DFT results

LaMnSi2(001) surface in #63 (film 4.0 angstroms in thickness) was studied in DFT-PBEsol, where its calculated E_gap equals 0.00 eV.
ordered NiSi0.25Ge0.75 in #6 was studied in DFT-PBE, where its ρ_calc equals 7.469 g/cm³, its average nearest-neighbor distance equals 2.339 angstrom, its unit-cell parameter a equals 5.358 angstrom, its b equals 3.437 angstrom, its c equals 5.805 angstrom and its lattice parameter β (conventional cell) equals 90.02 °.
A neutral zirconium monovacancy (site 2 of 2) in HfZr3Si4S4 in #107 (pure-element reservoirs, 24-atom supercell) was studied in DFT-r2SCAN (remark: doubtful), where its E_f equals 4.99 eV.
Within DFT (LDA), the (11-20) surface of MgZn2S3 in P3m1 (7.7 Å film) is found to have a calculated E_gap of 2.90 eV.
SiC(10-10) surface in #194 (film 5.0 angstroms in thickness) was studied in DFT-PBEsol, where its IP equals 5.85 eV. Measurements on SiC (cubic, F-43m) find an ionisation energy of 7 eV (photoemission threshold).
A 2D sheet of GeSb2Se4 in #160 (thickness 1 layer) was studied in r2SCAN+rVV10 (remark: doubtful), where its IP equals 5.82 eV.
Within MACE-MPA-0 (machine-learned potential), YPtGe in #216 is found to have a mean atomic volume of 22.2 Å3/atom.
Within DFT-HSE06, a 2D sheet of Mo3WSe2Te6 (remark: doubtful: it includes the strain energy of another functional's geometry) is found to have an enthalpy of mixing from the two-dimensional end members W2SeTe3 and Mo2SeTe3 of the same structure type of 0.031 meV/atom.
Li2AgCd(110) surface in #216 (film 4.6 angstroms in thickness) was studied in DFT-PBE, where its calculated E_gap equals 0.00 eV.
A neutral tantalum monovacancy in TaTi3Si4 in #47 (pure-element reservoirs, 32-atom supercell) was studied in DFT-PBE, where its E_f equals 1.26 eV.
MoNiP in #189 was studied in DFT-PBE, where its unit-cell parameter a equals 5.857 angstrom and its c equals 3.747 angstrom. When MoNiP (P-62m) is measured, a = 5.861, c = 3.704 Å (diffraction).
The neutral cobalt self-interstitial in Au5CoSn6 in #164 (pure-element reservoirs, 36-atom supercell) was studied in DFT-PBE (remark: doubtful: it includes the strain energy of another functional's geometry), where its E_f equals 0.29 eV.
TiCrC2(10-10) surface in #166 (film 4.3 angstroms in thickness) was studied in DFT-PBEsol (remark: doubtful), where its DOS near E_F (about ±0.2 eV) equals 0.769 states/eV per atom.
Within PET-OMat-S+D3(BJ) (machine-learned potential), a silver-for-hafnium substitution in ordered Ti0.5Hf0.5O2 in #216 (1 of 4 replaced) is found to have a substitution energy of 13.85 eV.
PbCdTe2 in #166 was studied in DFT (LDA), where its enthalpy of formation equals -0.30 eV atom⁻¹.
Within SevenNet-l3i5 (machine-learned potential), ordered In0.2Ga0.8Sb in #160 is found to have an enthalpy of formation of -0.12 eV atom⁻¹.